compound; symmetry; system; theory; remark; result; observed
Sr2MnSbO6; I4/m; (103) facet; r2SCAN; may be polar; E_surf 1.32 J/m²; -
SrLaBi; I4/mmm; -; r2SCAN; -; "median-to-maximum ratio of the plasma frequencies along the three principal axes 1; integrated solar absorptance A_sol of an optically flat surface 59 %; visible light transmittance of a film 10 nm thick 39 %; LSPR quality factor −ε′/ε″ (λ = 633 nm) 0.00; 633 nm reflectivity 33 %; polarised reflectance contrast ΔR at 633 nm 10 points"; -
InHf4N3; P63/mmc; -; r2SCAN; -; atomic volume 14.1 Å³ per atom; -
CoZnGa; P4/nmm; -; r2SCAN; -; bulk modulus K 136 GPa; -
KCoO2; P4/nmm; (001) surface; r2SCAN; -; E_surf 0.22 J/m²; -
ZrCuSiAs-type LaZnAsO; P4/nmm; -; r2SCAN; -; "mass density 6.44 g/cm^3; energy relative to competing phases -130 meV per atom; cohesive energy E_c 4.86 eV atom⁻¹"; -
rocksalt cadmium monosulfide; -; -; AMSET without the carriers' screening of phonons (r²SCAN's bands fitted to HSE06's, with spin-orbit coupling); -; "relative contribution of polar optical phonons to electron scattering in the pure crystal at 600 K 99 %; best-to-worst-axis S²σ ratio at 600 K from AMSET, at the electron concentration that maximizes the best-axis S²σ 1.0; n-type PF_max at 600 K (AMSET, best axis) 10.6 μW/(cm K²); AMSET n-type conductivity at 600 K for n = 10¹⁹ cm⁻³ 67 S/cm; AMSET-calculated mobility at 600 K for an electron concentration of 10¹⁹ cm⁻³ 42 cm² V⁻¹ s⁻¹"; -
Ca3MgSi2O8 (tricalcium magnesium disilicate); Pmc21; -; r²SCAN+U; -; "high-frequency relative permittivity 2.85; lowest optic-mode frequency ω_opt,min 48 cm^-1; highest zone-centre vibrational frequency including the LO shift 1024 cm^-1; inverse effective dielectric constant (1/ε_∞ − 1/ε_0) 0.236"; -
TbFe2Al10; Cmcm; -; r2SCAN; -; atomic volume 15.4 Å³ per atom; -
NaAgGa2O4; P-3m1; -; r²SCANh; -; magnetic moment per atom 0.00 μB per atom; -
Ti2V4O9; P-3c1; -; r²SCAN+U, with HSE06's ε∞; -; "highest zone-centre vibrational frequency including the LO shift 726 cm^-1; greatest of the three principal refractive indices 3.73"; -
CaFe2O4-type NaRu2O4; -; -; r²SCAN, with independent particles; -; "extinction coefficient κ of the film at a wavelength of 193 nm 1.35; film refractive index at 193 nm 2.60; film thickness required to reach an optical density of 3 at 193 nm 76 nm"; -
Au2InGa2; P63/mmc; -; r²SCAN+rVV10; -; "intraband plasma frequency for a-axis polarisation 7.31 eV; plasma energy along the b direction 7.31 eV; c-axis plasma frequency 4.61 eV; maximum directional plasma frequency ω_p,max 7.31 eV"; -
In4SnS8 (stannum indium sulfide); R3m; temperature: 600, carriers: holes, doping: 19; AMSET, without screening, in r²SCAN with spin-orbit coupling; -; "AMSET-calculated hole mobility μ_h at 600 K 1 cm² V⁻¹ s⁻¹; Seebeck coefficient calculated with AMSET at 600 K and a hole concentration of 10¹⁹ cm⁻³ 610 μV/K; (S²σ)_max for hole doping (AMSET, T = 600 K) 7.0 μW/(cm K²)"; -
orthorhombic dicadmium stannate; -; -; r2SCAN; -; atomic volume 12.7 Å³ per atom; volume 12.51 Å³/atom (diffraction)
AgAlCl4 (silver tetrachloroaluminate); I-4; -; r2SCAN; -; atomic volume 28.5 Å³ per atom; -
Li2MnSnSe4; I-4; -; r²SCAN, with HSE06's ε∞; -; highest zone-centre vibrational frequency including the LO shift 361 cm^-1; -
Mg2TiO2(BO3); Pbam; -; r2SCAN; -; calculated direct band gap 0.86 eV; -
HfTaC2; R-3m; -; anisotropic Eliashberg theory in r²SCAN; -; T_c (anisotropic Eliashberg, r2SCAN) 3.8 K; -
W3Ni2N; P4132; -; r2SCAN; -; heat of formation -0.19 eV atom⁻¹; -
InAsTe3; P21/m; -; HSE06; -; atomic volume 43.8 Å³ per atom; -
forsterite (dimagnesium silicate); -; -; Boltzmann equation in r²SCAN+U; -; "relative contribution of phonon coherences to the lattice thermal conductivity at room temperature (BTE, r2SCAN+U) 5.00 %; κ_lat anisotropy ratio (max/min) at room temperature from BTE calculations using r2SCAN with a Hubbard U correction 2.13; lowest directional κ_L at room temperature (r2SCAN+U, phonon BTE) 6.55 W/(m K); average phonon linewidth-to-frequency ratio at room temperature from the Boltzmann transport equation with r2SCAN+U 1.20 %; isotropically averaged lattice contribution to the thermal conductivity at room temperature (DFT+U, r2SCAN functional) 10.9 W/(m K)"; thermal conductivity 3.3 W/(m K) (forsterite, ceramic)
Ca2Sn2AsP3; C2; -; r²SCAN+rVV10; -; magnetic moment per atom 0.00 μB per atom; -
Ba3Sn4Bi; Cmc21; -; r²SCAN+rVV10; -; "mass density 6.47 g/cm^3; energy relative to competing phases 66 meV per atom; cohesive energy E_c 3.64 eV atom⁻¹; D(E_F) 0.28 per eV per atom"; -